First-principles data

half-Heusler NiDySb by LDA → lattice parameter a 6.191 angstrom; vs experiment: a = 6.298 Å (powder)
Mn3O4 [I41/amd] by vdW-DF3-opt2 → lattice parameter a 5.727 angstrom, length of lattice vector c 9.343 angstrom; vs experiment: a = 5.75, c = 9.42 Å (tetragonal)
CaWO4 [I41/a] by MS2 → atomic volume 13 Å³/atom; vs experiment: volume 13.03 Å³/atom (diffraction)
CsSbSe2 [No. 14] by r2SCAN+D3 → lattice parameter a 7.633 angstrom, b-axis lattice constant 10.200 angstrom, length of lattice vector c 7.470 angstrom, unit cell parameter beta 102.56 degrees
barium indium selenide Ba2In2Se5 [No. 61] by B3LYP → computed minimum direct band gap 2.55 eV
AuCu3-type Pd3Y by PBE+D3 → atomic volume 17 Å³/atom; vs experiment: volume 16.74 Å³/atom (diffraction)
chalcopyrite InLiTe2 [No. 122], using the r2SCAN-rVV10 relaxed structure by r2SCAN0 → computed E_g 3.2 eV; vs experiment: band gap 1.5 eV (tetragonal, direct)
corundum-type Nb2Mg4O9 by HSE06+D3 (remark: of the electrons alone, at long wavelengths) → refractive index n 1.91, refractive index anisotropy (Δn) 0.0225
Mn3Sn intermetallic [No. 194] by r2SCAN, Reuss's bound at 300 K → B_0 66 GPa; vs experiment: bulk modulus 64.5 GPa (hexagonal kagome, antiferromagnetic, single crystal, 300 K, resonant ultrasound spectroscopy)
vanadium oxide V4O7 [No. 2] by vdW-DF-cx → lattice parameter a 5.491 angstrom, b-axis lattice constant 6.738 angstrom, length of lattice vector c 6.987 angstrom, angle between the b and c axes 64.42 degrees, unit cell parameter beta 70.67 degrees, angle between the a and b axes 75.18 degrees; vs experiment: a = 5.504 Å (four-circle X-ray diffraction, on the paper's own axes)
Bi2I4O13 [P212121] by rVV10 → lattice parameter a 5.726 angstrom, b-axis lattice constant 12.484 angstrom, length of lattice vector c 17.070 angstrom; vs experiment: a = 5.683, b = 12.394, c = 16.849 Å (163 K, diffraction, on the paper's own axes)
chromium fluoride CrF3 [No. 167] by rev-vdW-DF2 → lattice parameter a 4.933 angstrom, length of lattice vector c 13.311 angstrom; vs experiment: a = 4.986, c = 13.214 Å (time-of-flight neutron powder diffraction)
LuAu2 intermetallic [No. 139] by BEEF-vdW → atomic volume 21 Å³/atom
barium silver tin sulfide BaAg2SnS4 [No. 23] by HSE06 → formation energy -0.9 eV atom⁻¹
hP12-WB2 by vdW-DF2 → c33 551 GPa, c44 181 GPa, c66 204 GPa
stannite SnCoCu2S4 by LDA → atomic volume 18 Å³/atom; vs experiment: volume 19.63 Å³/atom (diffraction)
K4Nb6O17 [Pna21] by r2SCAN+D4 → atomic volume 15 Å³/atom; vs experiment: volume 15.55 Å³/atom (diffraction)
GdAg2 intermetallic [No. 139] by PET-OMATPES (a learned potential that was trained on r2SCAN), at its own relaxed structure and not DFT's → atomic volume 22 Å³/atom; vs experiment: volume 21.84 Å³/atom (diffraction)
klockmannite CuSe [No. 194] by r2SCAN+D3 → lattice parameter a 3.961 angstrom, length of lattice vector c 17.209 angstrom; vs experiment: a = 3.94, c = 17.26 Å (hexagonal)
C15 TaV2 [Fd-3m] by AM05 → magnetic moment per atom 0.0 Bohr magnetons per atom
B2 AgMg by r2SCAN+D4 → aggregate shear modulus 33.3 GPa, Young's modulus of a randomly oriented polycrystal 86.8 GPa, effective isotropic Poisson ratio 0.302, c11 93.0 GPa, c12 63.2 GPa, c13 63.2 GPa; vs experiment: C11 84 GPa (B2, single crystal, 298 K), C12 56.4 GPa (at 300 K, by ultrasonic pulse-echo, on a single crystal)
orthorhombic K3SbS4 by PBE0 (remark: without LO-TO splitting) → highest optical phonon frequency at Γ 391 cm⁻¹; vs experiment: highest zone-centre phonon 390 cm⁻¹ (powder, Raman)
rock-salt NbC [Fm-3m] by HSE06+D3 → formation energy -0.7 eV atom⁻¹; vs experiment: formation enthalpy -33.6 kcal/mol (NaCl type, 298 K)
LiF [Fm-3m] by RPBE → TO phonon frequency at Γ 228 cm⁻¹; vs experiment: zone-centre TO phonon 307.9 cm⁻¹